With HSE06, we obtain for Al substituting for Ga in AgCd2GaTe4 (I-42m) (1 in 4) a calculated widest gap near the Fermi level of 1.431 eV and a calculated gap between filled and empty levels of 1.431 eV.
Calculations on the Y_Ag defect in chalcopyrite AgGaS2 (1 of 16 replaced) with HSE06 (remark: doubtful: a hybrid seldom loses a moment, so this one has probably kept a false state from its start) yield a calculated widest gap near the Fermi level of 1.986 eV, a net spin moment of the cell of 0.000 μB and a largest spin moment on one atom of 0.000 μB. Experiment gives undoped AgGaS2 (I-42d) a band gap of 2.73 eV (direct).
Calculations on a neutral Lu interstitial in Lu2O2Se (P63/mmc) (30-atom cell) with r2SCAN yield a calculated widest gap near the Fermi level of 1.376 eV and a calculated gap between filled and empty levels of 0.000 eV.
Calculations on a neutral H interstitial in Zn2PBr (I-42d) (32-atom cell) with HSE06 yield a calculated widest gap near the Fermi level of 1.415 eV, a calculated gap between filled and empty levels of 0.859 eV, a net spin moment of the cell of 1 μB and a largest spin moment on one atom of 0.288 μB.
With HSE06+D3(BJ), we obtain for the Te_Cl defect (site 2 of 3) in TiN3Cl3 (P-1, triclinic) (1 of 12 replaced) a calculated widest gap near the Fermi level of 1.447 eV, a calculated gap between filled and empty levels of 1.447 eV, a net spin moment of the cell of 1 μB and a largest spin moment on one atom of 0.607 μB.
With PBE0, we obtain for Cs2PbO2 (P-1) a calculated widest gap near the Fermi level of 3.390 eV and a calculated gap between filled and empty levels of 3.390 eV.
With HSE06, we obtain for the Pb_Ag defect in Ag3AuSe2 (R32, rhombohedral) (1 of 12 replaced) a calculated widest gap near the Fermi level of 0.305 eV and a calculated gap between filled and empty levels of 0.000 eV. When undoped Ag3AuSe2 (I4132) is measured, the band gap is 0.9 eV (powder, diffuse reflectance).
With r2SCAN-L, we obtain for Rb3BAs2 (C2/c, monoclinic) a calculated widest gap near the Fermi level of 1.565 eV and a calculated gap between filled and empty levels of 1.565 eV.
With LC-ωPBE, we obtain for Mg2BiPO6 (Cmcm, orthorhombic) a calculated widest gap near the Fermi level of 10.21 eV and a calculated gap between filled and empty levels of 10.21 eV.
Calculations on Ba3MgFe2O9 (P-3m1, trigonal) with HSE06 yield a calculated widest gap near the Fermi level of 1.092 eV, a calculated gap between filled and empty levels of 1.092 eV and a largest spin moment on one atom of 2.813 μB.
With HSE12s, we obtain for the Hg_In defect in Cs2KInCl6 (Fm-3m, cubic) (1 of 4 replaced) a calculated widest gap near the Fermi level of 4.208 eV, a calculated gap between filled and empty levels of 0.000 eV, a net spin moment of the cell of 1 μB and a largest spin moment on one atom of 0.136 μB.
With HSE06, we obtain for the Y_Mg⁰ defect in MgY2S4 (Cmc2_1, orthorhombic) (28-atom supercell) a calculated widest gap near the Fermi level of 1.756 eV and a calculated gap between filled and empty levels of 0.000 eV. In experiments on undoped MgY2S4 (phase not stated), the band gap is 2.38 eV (monoclinic).
Calculations on the Al_S defect (site 4 of 8) in AsS2 (P2_1, monoclinic) (1 of 16 replaced) with SCAN+rVV10 yield a calculated widest gap near the Fermi level of 0.614 eV and a calculated gap between filled and empty levels of 0.000 eV.
Calculations on Sb substituting for Zn (next to 4 S) in Zn3S2Se (P31m) (5.56% Sb) with HSE06 yield a calculated widest gap near the Fermi level of 1.702 eV, a calculated gap between filled and empty levels of 0.000 eV, a net spin moment of the cell of 1 μB and a largest spin moment on one atom of 0.461 μB.
Calculations on the Bi_S defect (site 1 of 3) in BeLa3AlS7 (P6_3, hexagonal) (1 of 28 replaced) with DD-RSH-CAM yield a calculated widest gap near the Fermi level of 1.117 eV, a calculated gap between filled and empty levels of 0.848 eV, a net spin moment of the cell of 1 μB and a largest spin moment on one atom of 0.356 μB.
With HSE06, we obtain for InAlB2N4 (Pmm2, orthorhombic) a calculated widest gap near the Fermi level of 3.537 eV and a calculated gap between filled and empty levels of 3.537 eV.
Calculations on YAgW2O8 (C2/m, monoclinic) with HSE06 yield a calculated widest gap near the Fermi level of 4.510 eV and a calculated gap between filled and empty levels of 4.510 eV.
Calculations on the As_In defect in chalcopyrite AgInS2 (I-42d, tetragonal) (1 of 10 replaced) with HSE06 yield a calculated widest gap near the Fermi level of 1.327 eV and a calculated gap between filled and empty levels of 1.327 eV. In the lab, undoped AgInS2 (chalcopyrite, I-42d) shows a band gap of 1.9 eV (direct, at unspecified low temperature, electroreflectance).
Calculations on Lu substituting for Y in SrYAuSe3 (Cmcm) (25% Lu) with HSE06 yield a calculated widest gap near the Fermi level of 2.020 eV and a calculated gap between filled and empty levels of 2.020 eV.
With LDA, we obtain for the Se_S defect (site 1 of 2) in Mg5MnS6 (C2/m, monoclinic) (doped with 16.7% selenium) a calculated widest gap near the Fermi level of 1.295 eV and a calculated gap between filled and empty levels of 1.295 eV.
Calculations on the v_Si⁰ defect in CaSiN2 (I-42d, tetragonal) (64-atom supercell) with DD-r2SCANH (remark: doubtful) yield a calculated widest gap near the Fermi level of 2.461 eV. In the lab, undoped CaSiN2 (orthorhombic, Pbca) shows an optical gap of 4.16 eV (approximate value, diffuse reflection spectrum).
Calculations on BeAl6P2As5 (C2, monoclinic) (close dopant pair) with r2SCAN+D3(BJ) (remark: doubtful: the cell, or its vacuum, may be too small for this result) yield a calculated widest gap near the Fermi level of 1.439 eV.
With TM, we obtain for the Sn_Pb defect (next to 2 S and 4 Se) in Pb2SSe (Cmmm, orthorhombic) (doped with 3.12% tin) a calculated widest gap near the Fermi level of 0.271 eV and a calculated gap between filled and empty levels of 0.271 eV. Measurements on undoped PbS0.5Se0.5 (alloy, Fm-3m) find a band gap of 0.33 eV (300 K).
Calculations on the O_S defect (4-fold site) in SnZnS2 (P6_3mc, hexagonal) (doped with 6.25% oxygen) with DD-r2SCANH yield a calculated widest gap near the Fermi level of 1.371 eV and a calculated gap between filled and empty levels of 1.371 eV.